[LDA] As₂Cr (P6₃/mmc): mean atomic volume = 16.4 Å³/atom
[PET-OMAD-S (machine-learned potential)] Cu3Ru3Ir2 (P-3m1), 2 + 2 superlattice: mean atomic volume = 13.0 Å³/atom
[r²SCAN] PdPtZn2O4 (R-3m), 1 + 1 superlattice: mean atomic volume = 11.5 Å³/atom
[MACE-MPA-0 (machine-learned potential)] HfNi₄Si₄Zr (Cmmm), m/n superlattice, m = 1, n = 1: mean atomic volume = 13.7 Å³/atom
[PET-MAD-S 1.6 (machine-learned potential)] CGa₂NY₆ (P4/mmm), m/n superlattice, m = 2, n = 2: mean atomic volume = 22.1 Å³/atom
[GGA-PBEsol] Au₃HfRhTi (P4mm), m/n superlattice, m = 2, n = 2: mean atomic volume = 16.8 Å³/atom
[PET-OMAD-S (machine-learned potential)] CdHgS₂ (R-3m): mean atomic volume = 20.0 Å³/atom
[PET-MAD-S 1.6 (machine-learned potential)] TiRh4ZnCdAl (P4/mmm), 1 + 1 superlattice: mean atomic volume = 14.4 Å³/atom
[GGA-PBEsol] cubic CdSe (F-43m): mean atomic volume = 28.2 Å³/atom; vs observed: CdSe (P63mc): volume = 28.05 Å³/atom (diffraction)
[HSE] Hf₃Nb₃Sn₂ (R32), m/n superlattice, m = 1, n = 1: mean atomic volume = 20.1 Å³/atom
[EAM (force field)] L12 Pt₃Ti: mean atomic volume = 15.5 Å³/atom; vs observed: volume = 14.80 Å³/atom (diffraction)
[r²SCAN] AlCu₂InS₂Te₂ (P1): mean atomic volume = 23.9 Å³/atom
[r²SCAN] Y2SiGe (C2/m), 2 + 2 superlattice: mean atomic volume = 22.2 Å³/atom
[TM] RuC2 (Pmmn) (remark: doubtful: it relaxed to a cell whose proportions differ from the given one's by over 8%): mean atomic volume = 8.9 Å³/atom
[MACE-MPA-0 (machine-learned potential)] lautite (AsCuS): mean atomic volume = 20.1 Å³/atom; vs observed: volume = 19.35 Å³/atom (298 K, diffraction)
[HSE] CsBiTe2 (R3m): mean atomic volume = 41.1 Å³/atom
[vdW-DF2] AlNa₂Te₄Ti (P-3m1), m/n superlattice, m = 1, n = 1: mean atomic volume = 29.3 Å³/atom
[PET-OMat-S (machine-learned potential)] AsCr₄P (P4/nmm), m/n superlattice, m = 2, n = 2 (remark: not the ground state): mean atomic volume = 14.7 Å³/atom
[PET-OMat-S (machine-learned potential)] Ti2Nb2MoCo3 (P4mm), 2 + 2 superlattice: mean atomic volume = 14.6 Å³/atom
[GGA-PBEsol] zircon-type CrLuO₄: mean atomic volume = 12.5 Å³/atom; vs observed: volume = 12.76 Å³/atom (diffraction)
[HSE] In₈S₂SeTe (Pmm2), m/n superlattice, m = 1, n = 1: mean atomic volume = 27.2 Å³/atom
[PET-OMat-S (machine-learned potential)] MnCo2Al4 (P4/mmm) (remark: not the ground state): mean atomic volume = 13.3 Å³/atom
[HSE] BaHMgP (P3m1): mean atomic volume = 21.1 Å³/atom
[r²SCAN] TaNbAl6 (P4/nmm), 2 + 2 superlattice: mean atomic volume = 15.7 Å³/atom
[EAM (force field)] CoTi (Pm-3m): mean atomic volume = 14.2 Å³/atom
[rSCAN] Cu₄Ge₂SSe₄Te (Cm), m/n superlattice, m = 2, n = 2: mean atomic volume = 21.8 Å³/atom
[revTPSS] MgPtGa (P63/mmc): mean atomic volume = 15.9 Å³/atom
[PET-OMAD-S (machine-learned potential)] perovskite KO₃Ta: mean atomic volume = 12.7 Å³/atom; vs observed: volume = 12.69 Å³/atom (298 K, diffraction)
[PET-OMat-S (machine-learned potential)] AlHfInTi (P4mm): mean atomic volume = 19.0 Å³/atom
[r²SCAN] NiZr₄ (I4/m): mean atomic volume = 20.3 Å³/atom
[MACE-MPA-0 (machine-learned potential)] Mg2LiY (P4/mmm), 3 + 3 superlattice: mean atomic volume = 24.3 Å³/atom
[r²SCAN] Al₂In₂NPSb₂ (P-4m2), m/n superlattice, m = 2, n = 2: mean atomic volume = 23.9 Å³/atom